First-principles data

crystal & symmetry & system & functional & remark & result & lab value \\
\hline
GeBiSbTe4 & I-4m2 & - & SevenNet-0 (machine-learned potential) & without LO-TO splitting & highest zone-center phonon frequency 103 cm-1 & - \\
Pt2MnGa & Fm-3m, no. 225 & - & WC & - & net magnetic moment 1.0 μB/atom & - \\
Cu2ScGaO4 & P-3m1, no. 164 & - & PBE & - & volume 12 Å³/atom & - \\
InGa3P2Sb2 & R3m & - & PET-MAD-S 1.6 (machine-learned potential) & - & formation energy -0.3 eV/atom & - \\
PbSiP2 & R3m, no. 160 & at 2 GPa & rVV10 & - & lattice constant a 3.757 Å; lattice constant c 24.82 Å; density 4.881 g/cm³; mean distance to the nearest neighbour 2.356 Å; shortest distance from Si to its first shell of neighbours 2.205 Å; longest distance from Si to its first shell of neighbours 2.362 Å & - \\
Li2PdAu & Fm-3m & - & PBE & without LO-TO splitting & highest zone-center phonon frequency 411 cm-1 & - \\
Sc2S3 & C2/m, no. 12 & +1% uniaxial strain along [010] & PBE & - & longest distance from S to its first shell of neighbours 2.644 Å; mean transverse strain -0.222 % & - \\
A15 V3Co & - & - & PBE & doubtful: it includes the strain energy of another functional's geometry & formation energy -0.2 eV/atom & - \\
ordered Ge0.2Si0.8C & I-4, no. 82 & -2% uniaxial strain along [110] & LDA & - & theoretical band gap 1.2 eV & - \\
ordered Ge0.1Si0.9 & Imm2, no. 44 & - & PBE & - & theoretical band gap 0.5 eV & - \\
CsNa7Fe2O6 & C2/m & - & PBE+U & - & largest spin moment on one atom 3.680 μB & - \\
CsPbI2Br perovskite & P4/mmm, no. 123 & - & GW (G0W0 from PBE) & - & theoretical band gap 2.0 eV & - \\
Ba3Al2TiO8 & Cm & +1% biaxial strain in the (001) plane, other dimensions held & WC & - & theoretical smallest direct gap 2.406 eV & - \\
ordered Sn0.5Si0.5O2 & Cmmm, no. 65 & - & r2SCAN & - & hole mass (harmonic mean over directions) 1.373 m_e & - \\
GeSb2Se4 & - & 2D sheet, -0.8% biaxial strain in its plane & rev-vdW-DF2 & doubtful & electron affinity 4.8 eV & - \\
ZrSi5N8 & I-4, no. 82 & +1.6% uniaxial strain along [100] & PBE & - & volume 11 Å³/atom & - \\
VSnS4 & Cmmm, no. 65 & at 3 GPa & PBEsol & - & lattice constant a 7.928 Å; lattice constant b 7.967 Å; lattice constant c 3.710 Å; density 4.222 g/cm³; mean distance to the nearest neighbour 2.350 Å; shortest distance from V to its first shell of neighbours 2.308 Å & - \\
zinc blende Si0.5Ge0.5 & F-43m, no. 216 & at 4 GPa & Tersoff (force field) & without LO-TO splitting & highest zone-center phonon frequency 472 cm-1 & Si0.5Ge0.5 (diamond-type random alloy, Fd-3m): highest zone-centre phonon 490 cm⁻¹ (film, 300 K, Raman scattering) \\
MgNd & P4/mmm, no. 123 & -2% biaxial strain in the (001) plane & PBEsol & - & net magnetic moment 0.0 μB/atom & - \\
TiVSi4 & P2/c, no. 13 & -1% uniaxial strain along [100] & CHGNet 0.3.0 (machine-learned potential) & - & energy relative to the unstrained cell 0.247 meV/atom; uniaxial stress, positive in tension -0.625 GPa & - \\
P2O3 & Fd-3m & - & LDA & - & shear modulus (Hill average) 8.20 GPa; Young's modulus (Hill average) 19.66 GPa; elastic constant C11 18.68 GPa; elastic constant C12 6.93 GPa; elastic constant C44 10.26 GPa & - \\
W2CuAl5 & P4/mmm & +1.6% uniaxial strain along [100] & PBEsol & - & volume 15 Å³/atom & - \\
BiNbO4 & Cmmm, no. 65 & at 8 GPa & HSE03 & - & theoretical smallest direct gap 1.961 eV & BiNbO4 (P-1): optical gap 3.36 eV (at an unstated temperature, by diffuse reflectance, on a polycrystal) \\
TiS2 & P-3m1, no. 164 & on the lattice of HfS2 & PBE+D3(BJ) & - & shear modulus (Hill average) 18.62 GPa; Young's modulus (Hill average) 38.85 GPa; elastic constant C11 90.77 GPa; elastic constant C12 6.12 GPa; elastic constant C13 -3.48 GPa & - \\
CrMoC2 & P4/mmm, no. 123 & on the lattice of CrTaC2 & PBEsol & - & density of states within about 0.2 eV of the Fermi level 0.546 states/eV per atom; mean Fermi velocity 3.572 10⁵ m/s; spin polarisation near the Fermi level 14.77 %; shear modulus (Hill average) 144.2 GPa; Young's modulus (Hill average) 361.8 GPa; elastic constant C11 455.2 GPa & - \\
Zn3SSe2 & P3m1, no. 156 & +1% uniaxial strain along [1-100] & PET-OMat-S+D3(BJ) (machine-learned potential) & - & energy relative to the unstrained cell 0.568 meV/atom; uniaxial stress, positive in tension 0.831 GPa & - \\
3C-SiC & F-43m, no. 216 & - & LDA & - & volume 10 Å³/atom & volume 10.35 Å³/atom (diffraction) \\
Cs2ZrPAs & Immm, no. 71 & - & r2SCAN & doubtful: it includes the strain energy of another functional's geometry & formation energy -0.4 eV/atom & - \\
Ti3Cr2N5 & C2/m, no. 12 & +1.6% biaxial strain in the (010) plane & PBEsol & - & density of states within about 0.2 eV of the Fermi level 0.413 states/eV per atom; spin polarisation near the Fermi level -7.17 %; largest spin moment on one atom 1.909 μB; energy relative to the unstrained cell 8.607 meV/atom; mean in-plane stress, positive in tension 9.638 GPa & - \\
Hf2VSnSe8 & P-3m1 & - & PBE+D3(BJ) & - & volume 23 Å³/atom & - \\
ScGa2Al2N5 & C2/m, no. 12 & - & PET-OMat-S (machine-learned potential) & - & bulk modulus 218 GPa & - \\
Ruddlesden-Popper Sr2SnO4 & I4/mmm, no. 139 & +2.4% biaxial strain in the (100) plane, other dimensions held & PBEsol & doubtful & energy relative to the unstrained cell 14.66 meV/atom & - \\